DFT results

SiO2 [C2], under uniaxial strain of +0.75% in the [100] direction
functional: CHGNet 0.3.0 (machine-learned potential)
V/N: 17.5 Å³ per atom
experiment: unstrained SiO2 (P3121): volume = 12.62 Å³/atom (diffraction)

CsRbLiBi [P21/m]
functional: PBEsol
V/N: 41.8 Å³ per atom

BaAuGe [P-6m2]
functional: optB86b-vdW+U
V/N: 27.9 Å³ per atom

SrAgSi [P63/mmc]
functional: r²SCAN+SOC
V/N: 25.2 Å³ per atom

Li2CdSiSe2STe [Cm], (001)-plane biaxial strain: +1.6%
functional: PBEsol
V/N: 24.1 Å³ per atom

InGa3SbAs3 [Pm]
functional: r2SCAN
V/N: 25.6 Å³ per atom

Pb5Si3 [Amm2]
functional: PET-OMAD-S (machine-learned potential)
V/N: 32.2 Å³ per atom

Au2CdGeSe2Te2 [Fmm2]
functional: r2SCAN
V/N: 28.8 Å³ per atom

Ni2Cu2Ge [P-3m1]
functional: PBEsol
V/N: 12.6 Å³ per atom

RbBaBi [P63/mmc]
functional: HSEsol
V/N: 40.7 Å³ per atom

Ba2NbSnO6 [P4/mmm]
functional: r2SCAN
V/N: 14.2 Å³ per atom

N [P63/mmc], under 0.5 GPa pressure
functional: PBEsol+D3(BJ)
V/N: 18.7 Å³ per atom

Ag2ZnSnS4 [I-42m]
functional: HSE06
V/N: 23.2 Å³ per atom

NbNi2 [C2/m]
functional: PET-OMat-S (machine-learned potential)
V/N: 13.2 Å³ per atom

Ti4PtLi [P4/mmm], -1.6% biaxial strain in the (110) plane
functional: PBEsol
V/N: 16.0 Å³ per atom

SrSnN2 [I-42d]
functional: HSE06
V/N: 17.0 Å³ per atom